DFT results

compound; symmetry; case; functional; remark; result; lab value
LuHf2Nb3In2 intermetallic; P4/mmm, no. 123; -; PET-MAD, harmonic (on a structure that the potential relaxed and DFT didn't); -; "lowest optical phonon at Γ (negative if imaginary) by a learned potential 39 cm⁻¹; highest phonon at Γ without the LO shift by a learned potential 201 cm⁻¹; lowest phonon among the waves that double the cell (negative if imaginary) by a learned potential 20 cm⁻¹; most imaginary phonon (negative, or 0 if there is none) by a learned potential 0 cm⁻¹; top of the phonon spectrum by a learned potential 201 cm⁻¹; mean phonon frequency by a learned potential 116 cm⁻¹"; -
Na2CdSnS4; Pc; -; r2SCAN; -; energy of formation -0.95 eV/atom; -
TlCl (thallium chloride); Cmcm, no. 63; -; r2SCAN+rVV10; -; "density-of-states mass of the electrons 0.56 mₑ; electron mass in the lightest direction 0.31 mₑ; electron mass in the heaviest direction 0.38 mₑ; electrons' distance to the next band at their edge 0.96 eV; density-of-states mass of the holes 0.89 mₑ; hole mass in the lightest direction 0.37 mₑ"; "TlCl (CsCl structure, Pm-3m): hole mass 0.98 m_e (along perpendicular, polaron mass, X point); TlCl (phase not stated): electron mass 0.551 m_e (polaron mass, at 5 K or lower, cyclotron resonance)"
calcium yttrium sulfide Ca2YS3; P-3m1, no. 164; -; r2SCAN; -; energy of formation -2.38 eV/atom; -
strontium tungsten oxide Sr3W2O9; C2/c, no. 15; -; an optimally tuned hybrid (PBE-based, with a spin-orbit correction); -; theoretical excess of the least direct gap over the band gap, by the optimally tuned hybrid 0.01 eV; -
Li2Rh intermetallic; P-3m1, no. 164; -; PBE; -; energy of formation -0.02 eV/atom; -
radium cadmium arsenide Ra2Cd6As5; R-3m, no. 166; -; r2SCAN+rVV10, from the optical spectrum; -; plasma energy of the free electrons 2.79 eV; -
TcBe2 intermetallic; P63/mmc, no. 194; -; r2SCAN; -; energy of formation -0.42 eV/atom; -
ordered BiBr0.5Cl3.5; Imm2, no. 44; -; r2SCAN+rVV10; -; "density 4.47 g/cm³; cohesive energy 2.51 eV/atom"; -
cesium tin chloride Cs2SnCl4; I4/mmm, no. 139; -; r2SCAN+rVV10 with independent particles and HSE06's gap; -; "electronic permittivity by independent particles 3.78; spread of the onset of absorption between polarisations 1.13 eV; limiting solar efficiency of a film 500 nm thick 23.3 %; absorption coefficient at 589 nm 9.44 per μm"; -
scandium hafnium nitride Sc2HfN; P63/mmc, no. 194; -; PBEsol; -; phonon-limited resistivity at 300 K 115.6 μΩ cm; -
HfH3; P63/mmc; -; r2SCAN; -; "density 10.42 g/cm³; cohesive energy 3.71 eV/atom; states at Fermi level 0.294 per eV per atom"; -
magnesium scandium niobium oxide Mg2ScNbO6; R3, no. 146; start: r²SCAN; GW (G0W0 from r2SCAN); -; theoretical band gap 6.09 eV; -
RhAsS; Pmn21, no. 31; -; r2SCAN+rVV10; -; volume 16.7 Å³/atom; -
Li2Cd3SiSb4; I-42m, no. 121; -; r2SCAN with independent particles and r2SCAN's gap; -; "electronic permittivity by independent particles 13.89; spread of the onset of absorption between polarisations 0.07 eV"; -
Ba2SeCl2; I4/mmm, no. 139; -; r2SCAN+rVV10; -; volume 28.7 Å³/atom; -
TlInS2 (thallium indium disulfide); Fd-3m, no. 227; -; r2SCAN; -; electronic permittivity 11.16; TlInS2 (C2/c): electronic permittivity 6.55 (in the basal plane, 300 K, Wemple-DiDomenico fit to the visible and near-infrared index)
Sn4Sb5Te3; P-3m1, no. 164; -; r2SCAN+rVV10; -; volume 30.1 Å³/atom; -
potassium fluoride KF5; Fmm2, no. 42; -; vdW-DF3-opt2; -; volume 14.6 Å³/atom; -
α-lithium aluminate; R-3m, no. 166; -; an independent-particle absorption spectrum (r2SCAN, shifted to HSE06's gap); -; "absorption coefficient at 589 nm 0.00 per μm; birefringence at 589 nm 0.020; theoretical height of the onset of absorption above the band gap 0.11 eV"; -
CdGa2Te2Cl4; P2/m, no. 10; -; r2SCAN; -; electronic permittivity 4.81; -
BSeF; Amm2, no. 38; -; r2SCAN+rVV10 with independent particles and HSE06's gap, where absorption reaches 1 per μm; by direct transitions alone, 0.46 eV above the indirect gap; photon energy at which absorption reaches 1 per μm 3.39 eV; -
SrMgBi2 intermetallic; I4/mmm, no. 139; -; r2SCAN+rVV10; -; theoretical band gap 0.00 eV; -
MgP2O6 (magnesium metaphosphate); C2/c, no. 15; -; r2SCAN+rVV10; -; theoretical least direct gap 6.67 eV; -
barium tin oxide Ba3SnO; P63/m, no. 176; -; HSE06; -; energy of formation -1.47 eV/atom; -
lithium vanadium nitride LiV3N4; Cmmm, no. 65; -; r2SCAN; -; net moment 0.04 μB/atom; -
potassium aluminum tungsten oxide KAlWO5; Cc, no. 9; -; HSE06; -; theoretical band gap 4.37 eV; -
K3OBr; P63/mmc, no. 194; -; HSE06; -; theoretical least direct gap 1.90 eV; -
Y2Ir intermetallic; Pbcm, no. 57; -; r2SCAN; -; "spin polarisation of the current, negative for the minority spin 0.0 %; lowest plasma frequency of any direction 2.23 eV; highest plasma frequency of any direction 2.82 eV; resistivity times mean free path 22.0 10⁻¹⁶ Ω m²; resistivity times mean free path, along the best axis 18.1 10⁻¹⁶ Ω m²; resistivity times mean free path, along the worst axis 27.4 10⁻¹⁶ Ω m²"; -
Li2PdP2; I41/amd; -; PBEsol; -; net moment 0.00 μB/atom; -
calcium scandium sulfide CaSc2S4; P-31m, no. 162; temperature: 300; Boltzmann equation in PET-MAD, on a structure that the potential relaxed and DFT didn't; -; "share of the lattice thermal conductivity that is tunnelling between modes at 300 K by the Boltzmann equation in a learned potential 8 %; share of the heat-carrying phonons' scattering that is by four-phonon collisions at 300 K by the Boltzmann equation in a learned potential 4 %; free path beyond which half of the heat is carried at 300 K by the Boltzmann equation in a learned potential 28.4 nm"; -
Th2RhAu intermetallic; Amm2, no. 38; -; r2SCAN; -; "density 12.70 g/cm³; cohesive energy 6.00 eV/atom; states at Fermi level 0.697 per eV per atom"; -